DFT results

Sc2CoZn(102) surface in P4/mmm | r²SCAN | E_vac − EF: 3.7 eV
TiV2O6 in P42/mnm | r2SCAN+U | calculated density: 4.52 g/cc | decomposition energy (negative if stable): 15 meV/atom
KGa3 in I-4m2 | r²SCAN | rigidity modulus: 25 GPa | E: 62 GPa
gamma-TeO2 | the RPA on formation and cohesion (on r2SCAN's orbitals) | cohesive energy in the random-phase approximation: 3.47 eV per atom | compound formation energy from RPA total energies: -1.09 eV per atom; vs experimental value: TeO2 (P41212): cohesive energy 241.8 kcal/mol, formation enthalpy -323.3 kJ/mol (298 K, Barin thermochemical tables)
NbVGaC in P-3m1 | r²SCAN | B0: 181 GPa
Ag2MgSiTe4 in I-42m | r2SCAN+rVV10 | magnetic moment per atom: 0.0 μB/atom
MgZr3Zn4 in I4/mmm | r²SCAN | calculated density: 6.50 g/cc | decomposition energy (negative if stable): 10 meV/atom | atomization energy per atom: 3.37 eV per atom | electronic density of states at the Fermi level N(EF): 0.34 per eV per atom
Cu8Ag in Immm | r²SCAN | B0: 151 GPa
Sc5O7(101) surface in C2/m | r²SCAN | γ_surf: 1.3 J m⁻²
RbIn4 in I4/mmm | r²SCAN | formation enthalpy: -0.2 eV per atom
MnNiRhSn in F-43m | r²SCAN | site magnetic moment (max.): 3.97 μB | volume magnetization μ0M: 0.99 T | unsigned degree of spin polarisation at EF: 56 % | energy gain of the FM state over the most stable alternative spin configuration: 38.7 meV per magnetic atom; vs experimental value: MnNiRhSn (L2_1 Heusler, Fm-3m): saturation moment per atom 1.01 μB
Ba2SeO5 in Pnma | r²SCAN | calculated density: 5.76 g/cc | decomposition energy (negative if stable): 36 meV/atom | atomization energy per atom: 4.66 eV per atom